Relaxed structures from a DFT study of Pt on Mo's site in MoS2 (R3m)

They can include metastable forms and reference structures, such as a clean host or a free molecule. Learned potentials proposed many of the starting structures, and made any amorphous part.

A periodic cell (Mo15PtS32), relaxed in r2SCAN+rVV10:
48
Lattice="6.3508 -3.6667 -6.1949 0 7.3333 -6.1949 6.3508 3.6667 6.1949" pbc="T T T"
S 6.347 -1.645 -7.882
S 1.744 6.322 -7.887
S 6.367 3.676 -7.757
S 9.547 3.702 -7.703
S 7.981 6.415 -7.709
S 11.231 6.485 -7.509
Mo 7.939 -0.83 -6.261
Mo 3.252 7.287 -6.266
Mo 6.351 1.845 -6.211
Mo 9.525 1.839 -6.186
Mo 4.777 4.582 -6.21
Mo 7.925 4.577 -6.163
Mo 11.086 4.584 -6.08
Mo 9.507 7.302 -6.071
S 6.349 -1.809 -4.74
S 7.935 0.924 -4.653
S 3.184 3.665 -4.651
S 1.596 6.408 -4.739
S 4.767 6.413 -4.65
S 4.766 0.931 -4.641
S 9.479 3.619 -4.592
S 6.328 3.657 -4.635
S 7.874 6.4 -4.586
S 10.94 6.312 -4.452
S 4.845 -0.93 -1.593
S 6.373 1.836 -1.56
S 3.212 1.861 -1.593
S 4.771 4.6 -1.551
S 11.098 4.603 -1.576
S 1.609 4.665 -1.591
S 9.529 7.313 -1.566
S 9.526 1.798 -1.508
S 7.922 4.57 -1.539
S 6.315 7.344 -1.516
Pt 0.508 0.289 -0.229
Mo 6.361 0.005 0.002
Mo 7.934 2.735 0.023
Mo 4.781 2.755 -0.017
Mo 11.074 2.804 -0.016
Mo 6.341 5.499 0.02
Mo 9.529 5.498 -0.005
Mo 7.948 8.189 -0.016
S 3.168 1.829 1.493
S 6.333 1.834 1.566
S 9.544 1.858 1.586
S 4.758 4.567 1.565
S 7.938 4.579 1.566
S 6.378 7.328 1.582

A periodic cell (Mo15PtS32, atomic moments summing to 1.7 μB), relaxed in r2SCAN+rVV10 with forces of up to 0.15 eV/Å left:
48
Lattice="6.3508 -3.6667 -6.1949 0 7.3333 -6.1949 6.3508 3.6667 6.1949" pbc="T T T"
S 6.335 -1.633 -7.876
S 1.748 6.299 -7.88
S 6.379 3.681 -7.749
S 9.548 3.703 -7.694
S 7.98 6.413 -7.701
S 11.218 6.48 -7.514
Mo 3.189 1.842 -6.202
Mo 6.354 1.846 -6.21
Mo 9.53 1.84 -6.181
Mo 4.777 4.585 -6.209
Mo 7.933 4.582 -6.15
Mo 6.354 7.332 -6.189
Mo 11.08 4.561 -6.063
Mo 9.486 7.323 -6.072
S 6.328 -1.824 -4.769
S 1.575 6.394 -4.768
S 7.937 0.916 -4.654
S 4.772 0.942 -4.641
S 9.478 3.616 -4.575
S 3.202 3.663 -4.641
S 6.332 3.658 -4.632
S 4.756 6.413 -4.647
S 7.879 6.404 -4.576
S 10.931 6.305 -4.431
S 4.843 -0.932 -1.596
S 6.376 1.833 -1.552
S 3.212 1.86 -1.6
S 11.105 4.625 -1.587
S 1.615 4.667 -1.592
S 9.557 7.304 -1.585
S 9.515 1.789 -1.511
S 4.776 4.599 -1.548
S 7.93 4.579 -1.536
S 6.302 7.348 -1.506
Pt 0.465 0.264 -0.256
Mo 3.247 -0.036 -0.075
Mo 1.594 2.831 -0.073
Mo 7.939 2.749 0.023
Mo 4.776 2.754 -0.017
Mo 11.069 2.83 -0.028
Mo 6.349 5.5 0.025
Mo 7.984 8.173 -0.027
S 3.161 1.825 1.489
S 6.336 1.836 1.561
S 9.541 1.865 1.588
S 4.763 4.565 1.566
S 7.951 4.588 1.567
S 6.386 7.329 1.589

A periodic cell (Mo15PtS32, charge +2), relaxed in r2SCAN+rVV10 with forces of up to 0.16 eV/Å left:
48
Lattice="6.3508 -3.6667 -6.1949 0 7.3333 -6.1949 6.3508 3.6667 6.1949" pbc="T T T"
S 6.37 3.677 -7.755
S 9.549 3.699 -7.683
S 7.968 6.413 -7.7
S 11.131 6.433 -7.574
Mo 4.778 -0.89 -6.214
Mo 6.358 1.843 -6.212
Mo 1.614 4.59 -6.21
Mo 4.775 4.59 -6.21
Mo 7.92 4.576 -6.151
Mo 9.497 7.299 -6.065
Mo 11.072 4.593 -6.049
S 6.372 -1.846 -4.752
S 4.775 0.925 -4.658
S 7.946 0.905 -4.662
S 3.187 3.676 -4.658
S 1.591 6.446 -4.747
S 4.753 6.427 -4.654
S 9.468 3.601 -4.584
S 6.322 3.655 -4.628
S 7.857 6.404 -4.581
S 10.855 6.263 -4.384
S 1.748 -0.99 -1.693
S 0.018 2 -1.686
S 4.843 -0.922 -1.599
S 6.398 1.847 -1.562
S 3.239 1.876 -1.615
S 4.797 4.613 -1.556
S 11.105 4.601 -1.567
S 1.62 4.658 -1.594
S 9.532 7.319 -1.561
S 9.539 1.783 -1.507
S 7.934 4.581 -1.542
S 6.308 7.371 -1.499
Pt 0.332 0.174 -0.268
Mo 3.244 -0.001 -0.083
Mo 1.62 2.806 -0.078
Mo 6.354 0.018 0
Mo 7.962 2.75 0.023
Mo 4.798 2.767 -0.023
Mo 3.192 5.494 0.01
Mo 6.362 5.517 0.025
Mo 9.524 5.501 -0.004
S 3.186 1.84 1.489
S 6.352 1.849 1.562
S 9.557 1.849 1.598
S 4.782 4.574 1.567
S 7.954 4.59 1.575
S 6.381 7.347 1.602

A periodic cell (Mo15PtS32, charge +2, atomic moments summing to 1.6 μB), relaxed in r2SCAN+rVV10 with forces of up to 0.13 eV/Å left:
48
Lattice="6.3508 -3.6667 -6.1949 0 7.3333 -6.1949 6.3508 3.6667 6.1949" pbc="T T T"
S 6.351 -1.651 -7.845
S 4.749 0.976 -7.769
S 6.357 3.681 -7.751
S 3.183 3.667 -7.743
S 4.769 6.407 -7.743
S 1.542 6.413 -7.634
Mo 4.755 -0.851 -6.232
Mo 7.94 -0.878 -6.21
Mo 3.171 1.836 -6.189
Mo 6.357 1.852 -6.203
Mo 4.772 4.581 -6.181
Mo 7.954 4.587 -6.199
Mo 3.205 7.303 -6.166
Mo 1.616 4.513 -6.149
S 6.345 -1.738 -4.668
S 7.95 0.935 -4.651
S 11.17 6.399 -4.7
S 4.764 0.938 -4.645
S 3.212 3.637 -4.604
S 6.371 3.672 -4.636
S 9.529 3.657 -4.634
S 1.686 6.326 -4.566
S 4.794 6.404 -4.614
S 7.959 6.416 -4.638
S 7.928 -0.921 -1.572
S 6.345 1.83 -1.562
S 9.517 1.84 -1.577
S 1.606 4.611 -1.563
S 4.772 4.56 -1.557
S 7.939 4.572 -1.558
S 3.182 7.32 -1.569
S 4.746 10.04 -1.573
S 3.172 1.805 -1.549
S 6.374 7.296 -1.542
Pt 12.52 0.255 -0.122
Mo 6.361 0.005 0.002
Mo 9.513 -0.014 -0.024
Mo 4.76 2.733 0.001
Mo 7.938 2.742 -0.009
Mo 3.193 5.498 -0.003
Mo 6.357 5.47 0.007
Mo 4.767 8.176 -0.003
S 9.54 1.834 1.532
S 3.162 1.825 1.559
S 6.357 1.831 1.558
S 4.764 4.559 1.563
S 7.943 4.558 1.563
S 6.35 7.288 1.573

A periodic cell (Mo15PtS32, charge +4), relaxed in r2SCAN+rVV10 with forces of up to 0.16 eV/Å left:
48
Lattice="6.3508 -3.6667 -6.1949 0 7.3333 -6.1949 6.3508 3.6667 6.1949" pbc="T T T"
Pt 6.353 3.666 -12.379
S 4.791 6.408 -7.753
S 7.912 6.408 -7.753
S 6.351 -1.803 -7.711
S 4.756 0.925 -7.73
S 7.947 0.925 -7.731
S 3.181 3.654 -7.732
S 6.351 3.659 -7.731
S 9.522 3.654 -7.734
S 1.626 6.41 -7.721
S 11.079 6.411 -7.721
Mo 4.74 -0.888 -6.174
Mo 7.964 -0.889 -6.175
Mo 6.352 1.832 -6.17
Mo 1.605 4.565 -6.18
Mo 4.766 4.583 -6.177
Mo 7.937 4.582 -6.178
Mo 11.1 4.565 -6.182
Mo 3.233 7.331 -6.183
Mo 9.471 7.331 -6.184
S 6.352 -1.805 -4.638
S 4.756 0.926 -4.613
S 7.949 0.925 -4.614
S 3.18 3.662 -4.619
S 6.352 3.667 -4.617
S 9.524 3.662 -4.622
S 1.626 6.413 -4.645
S 4.789 6.41 -4.608
S 7.915 6.409 -4.609
S 11.08 6.413 -4.646
S 6.352 1.849 -1.553
S 3.189 1.841 -1.546
S 9.515 1.842 -1.545
S 4.772 4.577 -1.545
S 7.932 4.577 -1.544
S 6.353 7.322 -1.546
Mo 6.352 0.023 0.014
Mo 4.772 2.749 0.017
Mo 7.932 2.749 0.018
Mo 3.192 5.492 0.02
Mo 6.352 5.497 0.014
Mo 9.511 5.492 0.022
S 3.191 1.836 1.581
S 6.352 1.843 1.585
S 9.513 1.836 1.582
S 4.775 4.581 1.579
S 7.928 4.58 1.58
S 6.351 7.325 1.575

A periodic cell (Mo15PtS32, charge -2), relaxed in r2SCAN+rVV10 with forces of up to 0.11 eV/Å left:
48
Lattice="6.3508 -3.6667 -6.1949 0 7.3333 -6.1949 6.3508 3.6667 6.1949" pbc="T T T"
S 7.941 0.993 -7.779
S 4.822 6.386 -7.78
S 6.362 3.674 -7.734
S 9.532 3.698 -7.689
S 7.973 6.407 -7.69
S 11.266 6.5 -7.477
Mo 7.904 -0.83 -6.257
Mo 3.229 7.259 -6.257
Mo 3.199 1.845 -6.196
Mo 6.335 1.831 -6.2
Mo 9.496 1.838 -6.171
Mo 4.753 4.572 -6.199
Mo 6.335 7.306 -6.177
Mo 11.091 4.536 -6.074
Mo 7.925 4.575 -6.143
Mo 9.477 7.342 -6.07
S 6.274 -1.844 -4.78
S 1.522 6.358 -4.781
S 4.755 0.932 -4.618
S 7.91 0.907 -4.64
S 3.185 3.65 -4.62
S 6.319 3.649 -4.629
S 9.478 3.622 -4.572
S 4.737 6.395 -4.633
S 7.881 6.399 -4.573
S 10.972 6.332 -4.447
S 12.639 2.024 -1.667
S 8.061 9.933 -1.671
S 3.173 1.838 -1.582
S 11.09 4.616 -1.59
S 9.542 7.296 -1.588
S 6.339 1.816 -1.536
S 9.472 1.783 -1.507
S 4.74 4.579 -1.532
S 7.918 4.572 -1.523
S 6.277 7.314 -1.509
Pt 0.512 0.296 -0.241
Mo 4.737 2.733 -0.004
Mo 7.907 2.732 0.029
Mo 10.996 2.843 -0.018
Mo 6.319 5.479 0.03
Mo 7.959 8.103 -0.02
S 3.122 1.803 1.501
S 6.302 1.819 1.568
S 9.498 1.86 1.592
S 4.729 4.547 1.573
S 7.938 4.581 1.563
S 6.36 7.297 1.586

A periodic cell (Mo15PtS32, charge -2, atomic moments summing to 1.7 μB), relaxed in r2SCAN+rVV10 with forces of up to 0.14 eV/Å left:
48
Lattice="6.3508 -3.6667 -6.1949 0 7.3333 -6.1949 6.3508 3.6667 6.1949" pbc="T T T"
S 7.934 0.99 -7.783
S 4.82 6.389 -7.777
S 6.344 3.666 -7.744
S 9.505 3.678 -7.707
S 7.943 6.39 -7.712
S 11.187 6.447 -7.502
Mo 7.934 -0.819 -6.248
Mo 3.173 1.834 -6.193
Mo 6.328 1.834 -6.2
Mo 9.487 1.832 -6.176
Mo 4.752 4.567 -6.199
Mo 7.904 4.562 -6.154
Mo 3.25 7.284 -6.249
Mo 6.341 7.307 -6.181
Mo 11.042 4.54 -6.095
Mo 9.462 7.272 -6.086
S 6.312 -1.808 -4.736
S 1.544 6.379 -4.747
S 4.747 0.934 -4.619
S 7.91 0.916 -4.632
S 6.308 3.647 -4.627
S 9.454 3.607 -4.579
S 3.174 3.651 -4.624
S 4.747 6.398 -4.636
S 7.857 6.38 -4.572
S 10.933 6.305 -4.464
S 12.663 2.022 -1.672
S 8.05 9.967 -1.663
S 3.193 1.847 -1.575
S 11.084 4.614 -1.583
S 9.526 7.3 -1.579
S 6.357 1.819 -1.54
S 9.513 1.772 -1.499
S 4.748 4.588 -1.536
S 7.912 4.563 -1.529
S 6.286 7.332 -1.508
Pt 0.52 0.324 -0.201
Mo 4.758 2.741 -0.003
Mo 7.924 2.726 0.029
Mo 11.057 2.837 -0.015
Mo 6.326 5.488 0.027
Mo 7.961 8.146 -0.014
S 3.151 1.82 1.508
S 6.323 1.821 1.57
S 9.536 1.83 1.577
S 4.738 4.559 1.57
S 7.929 4.572 1.57
S 6.352 7.325 1.573

A periodic cell (Mo15PtS32, charge -4), relaxed in r2SCAN+rVV10 with forces of up to 0.11 eV/Å left:
48
Lattice="6.3508 -3.6667 -6.1949 0 7.3333 -6.1949 6.3508 3.6667 6.1949" pbc="T T T"
S 7.927 0.97 -7.789
S 4.824 6.391 -7.779
S 6.342 3.657 -7.742
S 9.476 3.661 -7.735
S 7.932 6.384 -7.733
S 11.149 6.425 -7.535
Mo 7.934 -0.805 -6.229
Mo 6.333 1.819 -6.198
Mo 9.463 1.835 -6.179
Mo 3.211 1.852 -6.195
Mo 4.75 4.566 -6.199
Mo 7.909 4.559 -6.163
Mo 3.28 7.284 -6.232
Mo 6.352 7.285 -6.182
Mo 10.988 4.533 -6.129
Mo 9.434 7.292 -6.114
S 6.285 -1.805 -4.723
S 1.559 6.342 -4.738
S 4.755 0.934 -4.607
S 7.91 0.919 -4.613
S 3.197 3.645 -4.604
S 6.316 3.645 -4.635
S 9.443 3.608 -4.581
S 4.772 6.393 -4.623
S 7.871 6.377 -4.571
S 10.954 6.322 -4.512
S 3.184 1.842 -1.556
S 12.639 1.992 -1.628
S 11.096 4.611 -1.592
S 9.555 7.295 -1.601
S 8.037 9.956 -1.62
S 6.349 1.818 -1.534
S 9.498 1.779 -1.506
S 4.743 4.591 -1.536
S 7.925 4.582 -1.523
S 6.282 7.356 -1.501
Pt 0.581 0.341 -0.143
Mo 4.749 2.744 0.002
Mo 7.922 2.732 0.026
Mo 11.029 2.856 -0.01
Mo 6.323 5.505 0.022
Mo 8.017 8.121 -0.016
S 3.155 1.822 1.519
S 6.332 7.356 1.544
S 6.325 1.821 1.565
S 9.518 1.826 1.57
S 4.736 4.571 1.564
S 7.938 4.591 1.558

A periodic cell (Mo15PtS32, charge -3, atomic moments summing to 0.8 μB), relaxed in r2SCAN+rVV10 with forces of up to 0.16 eV/Å left:
48
Lattice="6.3508 -3.6667 -6.1949 0 7.3333 -6.1949 6.3508 3.6667 6.1949" pbc="T T T"
S 7.936 0.984 -7.783
S 4.824 6.386 -7.78
S 6.354 3.667 -7.738
S 9.507 3.681 -7.706
S 7.954 6.395 -7.706
S 11.216 6.464 -7.488
Mo 3.253 7.274 -6.25
Mo 7.919 -0.823 -6.249
Mo 6.335 1.828 -6.199
Mo 9.482 1.834 -6.173
Mo 3.207 1.85 -6.195
Mo 4.753 4.566 -6.198
Mo 6.339 7.297 -6.178
Mo 11.04 4.534 -6.093
Mo 7.915 4.566 -6.149
Mo 9.456 7.313 -6.085
S 6.277 -1.829 -4.762
S 1.53 6.355 -4.771
S 4.757 0.934 -4.612
S 7.91 0.907 -4.63
S 3.191 3.65 -4.612
S 6.316 3.647 -4.628
S 9.459 3.61 -4.573
S 4.748 6.395 -4.631
S 7.87 6.388 -4.571
S 10.951 6.321 -4.465
S 12.635 2.021 -1.66
S 8.054 9.94 -1.657
S 3.18 1.842 -1.574
S 11.095 4.618 -1.592
S 9.55 7.296 -1.593
S 6.346 1.817 -1.533
S 9.486 1.777 -1.504
S 4.744 4.586 -1.532
S 7.923 4.577 -1.521
S 6.278 7.335 -1.501
Pt 0.532 0.319 -0.211
Mo 4.745 2.737 -0.002
Mo 7.916 2.732 0.029
Mo 11.013 2.854 -0.017
Mo 6.324 5.492 0.028
Mo 7.991 8.114 -0.02
S 3.136 1.812 1.507
S 6.314 1.82 1.566
S 9.511 1.844 1.581
S 4.735 4.556 1.57
S 7.941 4.586 1.561
S 6.351 7.326 1.568

A periodic cell (Mo15PtS32, charge -1, atomic moments summing to 0.9 μB), relaxed in r2SCAN+rVV10:
48
Lattice="6.3508 -3.6667 -6.1949 0 7.3333 -6.1949 6.3508 3.6667 6.1949" pbc="T T T"
S 6.336 -1.622 -7.884
S 6.381 3.689 -7.751
S 9.557 3.709 -7.703
S 7.995 6.42 -7.703
S 11.263 6.493 -7.505
Mo 7.939 -0.815 -6.267
Mo 3.251 7.283 -6.267
Mo 3.198 1.848 -6.204
Mo 6.358 1.853 -6.211
Mo 9.527 1.85 -6.184
Mo 4.78 4.588 -6.21
Mo 7.943 4.587 -6.158
Mo 6.363 7.332 -6.191
Mo 11.11 4.558 -6.084
Mo 9.515 7.319 -6.074
S 6.332 -1.804 -4.763
S 1.561 6.393 -4.774
S 7.939 0.929 -4.653
S 4.776 0.948 -4.634
S 9.497 3.63 -4.586
S 3.201 3.666 -4.637
S 6.34 3.666 -4.638
S 4.763 6.415 -4.649
S 7.893 6.408 -4.586
S 10.976 6.329 -4.459
S 8.082 9.972 -1.683
S 4.846 -0.928 -1.594
S 6.376 1.835 -1.553
S 3.208 1.859 -1.594
S 11.109 4.628 -1.59
S 1.616 4.678 -1.594
S 9.552 7.313 -1.587
S 9.524 1.794 -1.509
S 4.772 4.597 -1.546
S 7.936 4.576 -1.538
S 6.312 7.331 -1.519
Pt 0.519 0.317 -0.242
Mo 7.941 2.743 0.021
Mo 4.775 2.75 -0.016
Mo 11.064 2.843 -0.026
Mo 6.349 5.493 0.02
Mo 7.971 8.146 -0.025
S 3.159 1.825 1.491
S 6.337 1.835 1.561
S 9.546 1.864 1.582
S 4.76 4.564 1.563
S 7.955 4.585 1.562
S 6.386 7.316 1.579

A periodic cell (Mo15PtS32, charge +1, atomic moments summing to 0.9 μB), relaxed in r2SCAN+rVV10 with forces of up to 0.14 eV/Å left:
48
Lattice="6.3508 -3.6667 -6.1949 0 7.3333 -6.1949 6.3508 3.6667 6.1949" pbc="T T T"
S 6.373 3.673 -7.755
S 9.545 3.702 -7.692
S 7.971 6.414 -7.707
S 11.179 6.473 -7.537
Mo 3.18 1.831 -6.2
Mo 6.355 1.838 -6.211
Mo 1.623 4.573 -6.215
Mo 4.783 4.583 -6.211
Mo 7.922 4.577 -6.156
Mo 11.062 4.604 -6.06
Mo 9.483 7.307 -6.068
S 6.345 -1.852 -4.755
S 7.937 0.902 -4.657
S 3.19 3.67 -4.658
S 1.622 6.421 -4.733
S 4.764 6.418 -4.652
S 4.772 0.924 -4.647
S 9.469 3.607 -4.584
S 6.327 3.65 -4.632
S 7.859 6.403 -4.578
S 10.899 6.3 -4.421
S 1.77 -1.009 -1.711
S 0.002 1.987 -1.679
S 4.852 -0.929 -1.598
S 6.381 1.843 -1.56
S 3.224 1.868 -1.604
S 4.783 4.612 -1.552
S 11.103 4.6 -1.574
S 1.614 4.652 -1.589
S 9.537 7.314 -1.562
S 9.523 1.798 -1.508
S 7.924 4.584 -1.538
S 6.31 7.377 -1.5
Pt 0.451 0.202 -0.252
Mo 3.257 -0.028 -0.08
Mo 1.598 2.808 -0.07
Mo 6.356 0.011 0.002
Mo 7.939 2.748 0.023
Mo 4.786 2.763 -0.019
Mo 11.09 2.795 -0.021
Mo 3.182 5.498 0.011
Mo 6.349 5.518 0.023
S 3.176 1.831 1.491
S 6.338 1.843 1.564
S 9.546 1.861 1.589
S 4.77 4.574 1.566
S 7.943 4.592 1.569
S 6.38 7.357 1.588

A periodic cell (Mo15PtS32, charge +1, atomic moments summing to 2.5 μB), relaxed in r2SCAN+rVV10 with forces of up to 0.24 eV/Å left:
48
Lattice="6.3508 -3.6667 -6.1949 0 7.3333 -6.1949 6.3508 3.6667 6.1949" pbc="T T T"
S 6.33 -1.706 -7.796
S 4.763 0.953 -7.77
S 3.21 3.646 -7.771
S 1.694 6.332 -7.807
S 6.377 3.677 -7.747
S 11.185 6.463 -7.621
Mo 7.943 -0.86 -6.221
Mo 3.184 1.839 -6.199
Mo 6.359 1.845 -6.199
Mo 9.537 1.844 -6.185
Mo 11.103 4.547 -6.153
Mo 4.78 4.586 -6.201
Mo 7.952 4.594 -6.178
Mo 3.231 7.305 -6.225
Mo 9.476 7.349 -6.153
S 6.323 -1.78 -4.687
S 1.626 6.368 -4.683
S 4.767 0.945 -4.634
S 7.946 0.929 -4.639
S 3.204 3.657 -4.636
S 6.357 3.67 -4.637
S 9.516 3.657 -4.606
S 4.777 6.412 -4.635
S 7.918 6.414 -4.604
S 11.071 6.4 -4.602
S 4.813 -0.925 -1.578
S 3.188 1.844 -1.57
S 6.355 1.837 -1.556
S 1.611 4.629 -1.567
S 4.768 4.586 -1.551
S 7.954 -0.916 -1.549
S 9.508 1.833 -1.543
S 7.934 4.58 -1.55
S 3.188 7.348 -1.542
S 6.339 7.322 -1.542
Pt 0.349 0.191 -0.106
Mo 6.356 0.004 0.004
Mo 4.767 2.75 -0.005
Mo 7.93 2.753 0.008
Mo 11.063 2.824 -0.012
Mo 6.352 5.494 0.009
Mo 7.98 8.175 -0.014
S 3.17 1.829 1.53
S 6.34 1.837 1.562
S 9.52 1.86 1.569
S 4.766 4.572 1.563
S 7.944 4.587 1.561
S 6.369 7.321 1.565

A periodic cell (Mo15PtS32, charge +3, atomic moments summing to 0.7 μB), relaxed in r2SCAN+rVV10 with forces of up to 0.17 eV/Å left:
48
Lattice="6.3508 -3.6667 -6.1949 0 7.3333 -6.1949 6.3508 3.6667 6.1949" pbc="T T T"
S 6.364 -1.728 -7.808
S 4.771 0.938 -7.756
S 3.195 3.664 -7.755
S 6.375 3.677 -7.755
S 1.702 6.371 -7.819
S 11.122 6.434 -7.667
Mo 4.769 -0.88 -6.199
Mo 3.179 1.837 -6.2
Mo 6.371 1.846 -6.203
Mo 1.623 4.583 -6.199
Mo 4.787 4.595 -6.205
Mo 7.947 4.591 -6.181
Mo 9.498 7.331 -6.157
Mo 11.108 4.589 -6.15
S 6.363 -1.817 -4.699
S 7.96 0.919 -4.651
S 1.623 6.426 -4.695
S 4.777 0.937 -4.649
S 3.201 3.672 -4.649
S 6.357 3.671 -4.637
S 9.52 3.656 -4.618
S 4.783 6.428 -4.643
S 7.911 6.415 -4.611
S 10.96 6.345 -4.513
S 4.827 -0.915 -1.587
S 7.949 -0.913 -1.551
S 3.22 1.861 -1.591
S 6.381 1.855 -1.571
S 1.626 4.628 -1.572
S 4.793 4.602 -1.56
S 7.945 4.588 -1.558
S 9.536 1.829 -1.546
S 3.197 7.349 -1.533
S 6.348 7.348 -1.54
Pt 0.194 0.091 -0.136
Mo 3.24 0.004 -0.045
Mo 6.366 0.028 -0.004
Mo 1.621 2.788 -0.04
Mo 4.793 2.763 -0.014
Mo 7.955 2.759 0.003
Mo 3.207 5.506 0.007
Mo 6.37 5.512 0.005
S 3.196 1.843 1.525
S 6.362 1.854 1.56
S 9.54 1.85 1.572
S 4.791 4.582 1.561
S 7.953 4.593 1.564
S 6.373 7.341 1.572

A periodic cell (Mo15PtS32, atomic moments summing to 1.7 μB), relaxed in r2SCAN+rVV10 with forces of up to 0.17 eV/Å left:
48
Lattice="6.3508 -3.6667 -6.1949 0 7.3333 -6.1949 6.3508 3.6667 6.1949" pbc="T T T"
S 4.755 0.987 -7.783
S 6.345 3.676 -7.75
S 3.177 3.692 -7.71
S 4.747 6.407 -7.713
S 1.521 6.46 -7.559
Mo 4.781 -0.841 -6.256
Mo 9.475 7.285 -6.256
Mo 3.19 1.833 -6.187
Mo 6.365 1.841 -6.209
Mo 4.787 4.575 -6.161
Mo 7.942 4.579 -6.204
Mo 6.367 7.326 -6.191
Mo 1.641 4.56 -6.087
Mo 3.228 7.31 -6.094
S 6.394 -1.82 -4.749
S 4.78 0.916 -4.652
S 11.141 6.383 -4.745
S 7.948 0.931 -4.64
S 3.236 3.615 -4.589
S 6.382 3.653 -4.634
S 9.521 3.656 -4.636
S 4.834 6.4 -4.59
S 7.957 6.408 -4.641
S 1.772 6.311 -4.46
S 0.028 2.007 -1.672
S 4.638 9.975 -1.672
S 7.885 -0.936 -1.589
S 6.349 1.828 -1.555
S 9.512 1.85 -1.589
S 1.613 4.619 -1.584
S 7.943 4.59 -1.552
S 3.163 7.304 -1.578
S 3.199 1.79 -1.521
S 4.786 4.575 -1.542
S 6.407 7.343 -1.514
Pt 12.24 0.268 -0.222
Mo 4.782 2.741 0.014
Mo 7.945 2.747 -0.014
Mo 1.647 2.822 -0.03
Mo 3.182 5.5 -0.006
Mo 6.372 5.492 0.017
Mo 4.735 8.169 -0.025
S 9.556 1.822 1.501
S 3.178 1.849 1.573
S 6.38 1.831 1.559
S 4.773 4.579 1.562
S 7.956 4.561 1.563
S 6.345 7.327 1.575

A periodic cell (Mo15PtS32, charge -1, atomic moments summing to 0.8 μB), relaxed in r2SCAN+rVV10 with forces of up to 0.12 eV/Å left:
48
Lattice="6.3508 -3.6667 -6.1949 0 7.3333 -6.1949 6.3508 3.6667 6.1949" pbc="T T T"
S 6.396 -1.72 -7.752
S 4.774 0.962 -7.766
S 3.196 3.657 -7.756
S 6.364 3.668 -7.76
S 1.632 6.386 -7.754
S 4.777 6.409 -7.754
S 7.917 6.397 -7.769
Mo 4.796 -0.814 -6.193
Mo 3.198 1.84 -6.198
Mo 6.37 1.847 -6.202
Mo 1.615 4.557 -6.201
Mo 4.782 4.577 -6.201
Mo 7.946 4.576 -6.201
Mo 3.204 7.322 -6.199
Mo 6.366 7.325 -6.196
Mo 9.469 7.263 -6.195
S 1.62 6.391 -4.653
S 6.398 -1.704 -4.631
S 7.959 0.947 -4.624
S 4.775 0.971 -4.626
S 9.522 3.641 -4.628
S 3.197 3.659 -4.642
S 6.363 3.669 -4.643
S 11.061 6.323 -4.636
S 4.776 6.406 -4.642
S 7.914 6.392 -4.622
S 3.203 1.824 -1.554
S 6.372 1.823 -1.559
S 1.609 4.612 -1.584
S 4.782 4.571 -1.553
S 7.96 4.566 -1.556
S 3.173 7.309 -1.58
S 6.379 7.304 -1.556
S 4.721 9.997 -1.552
S 9.549 1.832 -1.536
Pt 12.157 0.328 0.011
Mo 4.792 2.735 -0.002
Mo 7.949 2.74 0.001
Mo 1.674 2.83 -0.005
Mo 3.177 5.503 -0.008
Mo 6.379 5.48 -0.002
Mo 4.757 8.136 -0.004
S 3.201 1.824 1.547
S 9.545 1.832 1.541
S 4.779 4.571 1.547
S 6.38 7.307 1.546
S 6.371 1.824 1.559
S 7.961 4.567 1.556

A periodic cell (Mo15PtS32, charge -3, atomic moments summing to 0.9 μB), relaxed in r2SCAN+rVV10:
48
Lattice="6.3508 -3.6667 -6.1949 0 7.3333 -6.1949 6.3508 3.6667 6.1949" pbc="T T T"
S 7.926 0.954 -7.768
S 4.795 6.382 -7.76
S 9.493 3.649 -7.734
S 6.336 3.653 -7.745
S 7.924 6.389 -7.735
S 11.082 6.383 -7.682
Mo 7.915 -0.815 -6.197
Mo 3.203 1.84 -6.19
Mo 6.332 1.825 -6.193
Mo 9.484 1.827 -6.182
Mo 11.05 4.533 -6.16
Mo 4.752 4.558 -6.189
Mo 7.909 4.559 -6.178
Mo 3.256 7.257 -6.195
Mo 6.339 7.293 -6.18
Mo 9.465 7.302 -6.157
S 6.283 -1.754 -4.661
S 1.598 6.315 -4.663
S 4.751 0.936 -4.604
S 7.918 0.941 -4.611
S 3.192 3.631 -4.602
S 6.329 3.646 -4.631
S 9.478 3.631 -4.613
S 11.017 6.347 -4.583
S 4.781 6.378 -4.611
S 7.903 6.383 -4.608
S 12.638 1.947 -1.565
S 11.096 4.605 -1.584
S 9.538 7.298 -1.58
S 7.985 9.965 -1.555
S 3.159 1.821 -1.533
S 6.333 1.812 -1.535
S 9.492 1.791 -1.522
S 4.742 4.565 -1.535
S 7.926 4.571 -1.526
S 6.303 7.317 -1.518
Pt 0.57 0.333 -0.032
Mo 4.744 2.728 0.012
Mo 7.915 2.723 0.019
Mo 11.017 2.844 0.004
Mo 6.322 5.48 0.02
Mo 7.981 8.11 0.008
S 3.15 1.815 1.541
S 6.325 1.812 1.568
S 9.502 1.807 1.563
S 4.736 4.557 1.569
S 7.936 4.572 1.558
S 6.318 7.315 1.557
